Simulation summary

compound  symmetry  case  method  remark  result  experiment
ThCo2Sn2  No. 129  ferromagnetic (110) sheets with alternating magnetization  PBEsol  -  density ρ 10.25 g/cm^3; nearest-neighbor distance averaged over all atoms 2.625 Å  -
Al2InGaSe6  No. 146  -  LDA  -  density ρ 5.555 g/cm^3; nearest-neighbor distance averaged over all atoms 2.524 Å; lattice constant a 6.495 Å; c lattice constant 17.49 Å; average distance from the Se site to its first coordination shell 2.570 Å  -
Hf3N4  No. 227  -  LDA  -  density ρ 11.01 g/cm^3; average distance from the Hf site to its first coordination shell 2.139 Å  Hf3N4 (cubic (c-Hf3N4), I-43d): density = 13.06 g/cm³
rhombohedral Sb  R-3m  -  PBE  -  density ρ 6.363 g/cm^3; nearest-neighbor distance averaged over all atoms 2.954 Å; lattice constant a 4.379 Å; c lattice constant 11.48 Å; mean bond length between the Sb site and its 3 nearest neighbours 2.954 Å  density = 6.691 g/cm³ (trigonal, single crystal, 298 K), a = 4.31 Å (trigonal)
PdBi2  P31m  -  PBEsol  -  density ρ 11.59 g/cm^3; nearest-neighbor distance averaged over all atoms 2.779 Å; lattice constant a 6.536 Å; c lattice constant 6.094 Å; mean bond length between the Pd site and its 8 nearest neighbours 2.835 Å  PdBi2 (froodite, C2/m): density = 11.5 g/cm³ (synthetic, measured)
GaAs  No. 194  -  PBEsol  -  density ρ 6.323 g/cm^3; nearest-neighbor distance averaged over all atoms 2.669 Å; lattice constant a 3.713 Å; c lattice constant 6.362 Å; shortest distance between gallium and a neighbouring atom 2.669 Å  GaAs (F-43m): density = 5.32 g/cm³ (semi-insulating)
wurtzite MgO  No. 186  -  r2SCAN  -  density ρ 2.852 g/cm^3; lattice constant a 3.284 Å; mean bond length between the Mg site and its 4 nearest neighbours 1.972 Å  MgO (Fm-3m): density = 3.58 g/cm³ (Irtran 5)
Lu3ZrS4  No. 221  -  PBE  -  density ρ 8.084 g/cm^3; nearest-neighbor distance averaged over all atoms 2.674 Å; lattice constant a 5.347 Å; mean bond length between the Zr site and its 6 nearest neighbours 2.674 Å  -
ordered InP0.5As0.5  No. 156  -  PBEsol  -  density ρ 5.202 g/cm^3; nearest-neighbor distance averaged over all atoms 2.572 Å; lattice constant a 4.221 Å; c lattice constant 6.939 Å; mean bond length between the In site and its 4 nearest neighbours 2.591 Å  -
skutterudite IrSb3  -  -  r2SCAN  -  density ρ 9.127 g/cm^3; nearest-neighbor distance averaged over all atoms 2.636 Å; lattice constant a 9.327 Å; mean bond length between the Sb site and its 4 nearest neighbours 2.781 Å  density = 9.35 g/cm³ (skutterudite), a = 9.253 Å
bixbyite-type Al2O3  -  -  PBE  -  density ρ 3.744 g/cm^3; nearest-neighbor distance averaged over all atoms 1.876 Å; lattice constant a 8.977 Å; mean bond length between the Al site and its 6 nearest neighbours 1.935 Å  Al2O3 (α (corundum), R-3c): density = 3.96 g/cm³ (ceramic, 99.9% pure)
Mg2HfTiO6  No. 87  -  PBEsol  -  density ρ 5.515 g/cm^3; nearest-neighbor distance averaged over all atoms 2.006 Å; lattice constant a 5.385 Å; c lattice constant 7.704 Å; mean bond length between the Mg site and its 12 nearest neighbours 2.731 Å  -
LiVO2  No. 160  -  PBE  doubtful  density ρ 4.280 g/cm^3; nearest-neighbor distance averaged over all atoms 2.029 Å; lattice constant a 2.782 Å; c lattice constant 15.61 Å; mean bond length between the V site and its 6 nearest neighbours 2.015 Å  LiVO2 (R-3m): density = 4.4 g/cm³
C15 ZrV2  No. 227  -1% biaxial strain parallel to (110)  PBEsol  -  density ρ 6.742 g/cm^3; nearest-neighbor distance averaged over all atoms 2.690 Å; minimum distance from V to its nearest neighbors 2.539 Å; d_max from V to its first coordination shell 2.608 Å; ε_⊥ (normal to the (110) plane) 1.706 %  unstrained ZrV2 (Fd-3m): density = 6.4 g/cm³
K2PtSi2  No. 164  -  r2SCAN  -  density ρ 2.937 g/cm^3; nearest-neighbor distance averaged over all atoms 2.646 Å; lattice constant a 5.706 Å; c lattice constant 6.608 Å; mean bond length between the K site and its 6 nearest neighbours 3.495 Å  -
Mg2CdZn2O5  R3m  R3m order with 10% unlike pairs  PBE  -  density ρ 4.693 g/cm^3; nearest-neighbor distance averaged over all atoms 2.018 Å; lattice constant a 3.321 Å; c lattice constant 82.65 Å  -
Hf2NbCN2  No. 71  -  PBEsol  -  density ρ 11.99 g/cm^3; nearest-neighbor distance averaged over all atoms 2.224 Å; lattice constant a 3.182 Å; lattice constant b 4.447 Å; c lattice constant 9.589 Å; mean bond length between the Hf site and its 6 nearest neighbours 2.237 Å  -
In2NP  P-6m2  -  rev-vdW-DF2  -  density ρ 4.572 g/cm^3; nearest-neighbor distance averaged over all atoms 2.302 Å; lattice constant a 3.986 Å; c lattice constant 7.247 Å; mean bond length between the In site and its 3 nearest neighbours 2.302 Å  -
Pt2Al3  No. 194  -  PBE  -  density ρ 8.977 g/cm^3; nearest-neighbor distance averaged over all atoms 2.535 Å; lattice constant a 3.967 Å; c lattice constant 12.79 Å; average distance from the Al site to its first coordination shell 2.592 Å  Pt2Al3 (phase not stated): density = 9.862 g/cm³ (phase stable below 1794 K, X-ray)
Mg3Sb2  No. 224  -  PBE  -  density ρ 3.538 g/cm^3; nearest-neighbor distance averaged over all atoms 2.889 Å; lattice constant a 6.672 Å; mean bond length between the Sb site and its 6 nearest neighbours 2.889 Å  Mg3Sb2 (P-3m1): density = 3.99 g/cm³
In3NTe3  No. 189  -  PBEsol  -  density ρ 6.862 g/cm^3; nearest-neighbor distance averaged over all atoms 2.485 Å; lattice constant a 7.232 Å; c lattice constant 3.960 Å; average distance from the In site to its first coordination shell 2.115 Å  -
ordered ZnSe0.5Te0.5  No. 187  -  PBE  -  density ρ 6.405 g/cm^3; nearest-neighbor distance averaged over all atoms 2.764 Å; lattice constant a 3.930 Å; c lattice constant 6.538 Å; mean bond length between the Zn site and its 8 nearest neighbours 2.916 Å  -
Pb2ZrSnO6  No. 25  -  PBE  -  density ρ 8.182 g/cm^3; nearest-neighbor distance averaged over all atoms 2.148 Å; lattice constant a 4.159 Å; lattice constant b 8.269 Å; c lattice constant 4.250 Å; mean bond length between the Zr site and its 5 nearest neighbours 2.081 Å  -
Zn2LaTaN4  No. 119  -  PBEsol  -  density ρ 8.150 g/cm^3; nearest-neighbor distance averaged over all atoms 2.153 Å; lattice constant a 4.337 Å; c lattice constant 10.98 Å; average distance from the Zn site to its first coordination shell 2.328 Å  -
ScInN2  Cmmm  -  r2SCAN  -  density ρ 6.438 g/cm^3; nearest-neighbor distance averaged over all atoms 2.257 Å; lattice constant a 4.611 Å; lattice constant b 13.72 Å; c lattice constant 4.594 Å  -
RuRh  No. 166  -  PBEsol  -  density ρ 12.57 g/cm^3; nearest-neighbor distance averaged over all atoms 2.668 Å; lattice constant a 2.668 Å; c lattice constant 13.12 Å; mean bond length between the Rh site and its 12 nearest neighbours 2.671 Å  -
LuYAl2O6  No. 155  +1.5% biaxial strain parallel to (10-10)  PBEsol  doubtful: the cells may differ in a second way, such as a distortion that only some of them made, so their differences needn't come from the stated change  density ρ 6.776 g/cm^3; nearest-neighbor distance averaged over all atoms 1.951 Å; minimum distance from Al to its nearest neighbors 1.868 Å; d_max from Al to its first coordination shell 1.923 Å; ε_⊥ (normal to the (10-10) plane) -1.190 %  -
Ru6CoNiSi4  No. 6  -  PBE  -  density ρ 9.084 g/cm^3; nearest-neighbor distance averaged over all atoms 2.407 Å; lattice constant a 5.237 Å; lattice constant b 3.961 Å; c lattice constant 7.372 Å; β (conventional cell) 91.08 °  -
Mn2AlTaO6  No. 225  -  PBEsol  not the ground state  density ρ 6.309 g/cm^3; nearest-neighbor distance averaged over all atoms 2.020 Å; lattice constant a 7.581 Å; mean bond length between the Mn site and its 12 nearest neighbours 2.681 Å  -
CdSnN2  No. 115  -  PBE  -  density ρ 6.689 g/cm^3; nearest-neighbor distance averaged over all atoms 2.148 Å; lattice constant a 3.489 Å; c lattice constant 5.283 Å; mean bond length between the Cd site and its 4 nearest neighbours 2.277 Å  -
CaMn2P2  No. 164  -  PBEsol  -  density ρ 4.363 g/cm^3; nearest-neighbor distance averaged over all atoms 2.357 Å; lattice constant a 3.730 Å; c lattice constant 6.694 Å; mean bond length between the Ca site and its 6 nearest neighbours 2.870 Å  -
ordered Hf0.5Ti0.5N  No. 59  -  PBEsol  -  density ρ 10.12 g/cm^3; nearest-neighbor distance averaged over all atoms 2.165 Å; lattice constant a 3.038 Å; lattice constant b 5.258 Å; c lattice constant 5.227 Å; mean bond length between the Ti site and its 6 nearest neighbours 2.156 Å  -